PBE predicts that YBa<sub>2</sub>TaO<sub>6</sub> (#123) (under 12 GPa pressure) has a volume of 14.4 Å³/atom. r2SCAN predicts that InAu<sub>3</sub>O<sub>2</sub> (#51) has a volume of 19.2 Å³/atom. PW91 gives cinnabar mercury(II) telluride (#152) a volume of 29.9 Å³/atom. In experiments on HgTe (F-43m), the volume is 33.85 Å³/atom (diffraction). r2SCAN+D4 gives Al<sub>4</sub>Se<sub>3</sub>S (#156) a volume of 24.2 Å³/atom. rVV10 gives SnBiSbSe<sub>4</sub> (#160) a volume of 28.9 Å³/atom. GFN1-xTB (tight binding) gives Si<sub>3</sub>C (#156) a volume of 16.4 Å³/atom. EAM (force field) gives NiCu (#141) a volume of 11.6 Å³/atom. r2SCAN+rVV10 gives vanadium(IV) sulfide (#164) (biaxial ε<sub>∥</sub> = +3.6%, (0001) plane) a volume of 17.9 Å³/atom. GFN1-xTB (tight binding) gives In<sub>2</sub>PAs (#31) a volume of 27.3 Å³/atom. r2SCAN gives ScTlS<sub>2</sub> (#194) (biaxial ε<sub>∥</sub> = -2%, (10-10) plane) a volume of 22.6 Å³/atom. PBEsol predicts that TaNb<sub>2</sub>N<sub>3</sub> (#12) has a volume of 10.5 Å³/atom. PBE gives CoCu (#187) (biaxial ε<sub>∥</sub> = -0.8%, (10-10) plane) a volume of 11.4 Å³/atom. SevenNet-l3i5 (machine-learned potential) gives GaSn (#44) (biaxial ε<sub>∥</sub> = +2%, (001) plane) (remark: doubtful: it relaxed to a cell whose proportions differ from the given one's by over 8%) a volume of 24.2 Å³/atom. PET-OMat-S (machine-learned potential) predicts that Ruddlesden-Popper distrontium stannate (#139) (under 4 GPa pressure) has a volume of 14.9 Å³/atom. SevenNet-l3i5 (machine-learned potential) gives Fe<sub>4</sub>Se<sub>3</sub>Te (#25) (biaxial ε<sub>∥</sub> = +2%, (001) plane) a volume of 16.6 Å³/atom. PBEsol gives orthorhombic lanthanum dititanate (#36) (under uniaxial strain of -2.4% in the [010] direction) a volume of 12.3 Å³/atom. Measurements on unstrained La2Ti2O7 (P21) find a volume of 12.65 Å³/atom (diffraction).